Q: What does GFN1-xTB (tight binding) give for GaP (gallium monophosphide)?
A: The estimated Vickers hardness (empirical correlation) is 5.905 GPa, the v<sub>L</sub> (polycrystal) is 5.707 km s⁻¹, the polycrystalline transverse sound velocity is 3.247 km s⁻¹ and the elastic-constant Debye temperature T<sub>D</sub> is 380.4 K.
Measurements on it find a Knoop hardness of 950 kgf/mm² (25 g load, orientation-dependent), a longitudinal speed of sound of 6.32 km/s (298 K), a transverse speed of sound of 3.75 km/s and a Debye temperature of 446 K (sphalerite).

Q: What does Tersoff (force field) give for Si (elemental silicon)?
A: The estimated Vickers hardness (empirical correlation) is 7.803 GPa, the v<sub>L</sub> (polycrystal) is 8.462 km s⁻¹, the polycrystalline transverse sound velocity is 4.712 km s⁻¹ and the elastic-constant Debye temperature T<sub>D</sub> is 575.1 K.
When it is measured, the Knoop hardness is 1150 kgf/mm² (cubic, 298 K), the longitudinal speed of sound is 8.929 km/s (298 K, quasi-isotropic), the transverse speed of sound is 5.39 km/s (single crystal) and the Debye temperature is 625 K (diamond, mean value).

Task: estimate the MACE-MPA-0 (machine-learned potential) result for diamond-cubic Ge [Fd-3m].
Answer: estimated Vickers hardness (empirical correlation) 6.403 GPa, v<sub>L</sub> (polycrystal) 5.019 km s⁻¹, polycrystalline transverse sound velocity 2.867 km s⁻¹ and elastic-constant Debye temperature T<sub>D</sub> 331.7 K
In the lab, it shows a Vickers hardness of 8 GPa, a longitudinal speed of sound of 5400 m/s (low frequency), a transverse speed of sound of 3.18 km/s (298 K, quasi-isotropic) and a Debye temperature of 378 K (diamond, 0 K).

Q: What does PET-OMAD-S (machine-learned potential) give for zinc-blende GaN [F-43m]?
A: The estimated Vickers hardness (empirical correlation) is 15.12 GPa, the v<sub>L</sub> (polycrystal) is 7.160 km s⁻¹, the polycrystalline transverse sound velocity is 4.049 km s⁻¹ and the elastic-constant Debye temperature T<sub>D</sub> is 596.0 K.
When it is measured, the Knoop hardness is 1830 kgf/mm² (zincblende). When GaN (P63mc) is measured, the transverse speed of sound is 4.444 km/s (single crystal, average of measured single-crystal elastic constants). When GaN (wurtzite, P63mc) is measured, the longitudinal speed of sound is 8 km/s and the Debye temperature is 600 K.

Task: estimate the PBEsol result for ordered InSb<sub>0.75</sub>P<sub>0.25</sub> [P-43m].
Answer: estimated Vickers hardness (empirical correlation) 3.381 GPa, v<sub>L</sub> (polycrystal) 3.760 km s⁻¹, polycrystalline transverse sound velocity 2.024 km s⁻¹ and elastic-constant Debye temperature T<sub>D</sub> 210.8 K

Task: estimate the rev-vdW-DF2 result for GaSb (gallium(III) antimonide).
Answer: estimated Vickers hardness (empirical correlation) 4.190 GPa, v<sub>L</sub> (polycrystal) 3.891 km s⁻¹, polycrystalline transverse sound velocity 2.294 km s⁻¹ and elastic-constant Debye temperature T<sub>D</sub> 243.2 K
When it is measured, the Knoop hardness is 4.4 GPa, the longitudinal speed of sound is 4.3 km/s, the transverse speed of sound is 2.52 km/s and the Debye temperature is 269 K (cubic, 300 K).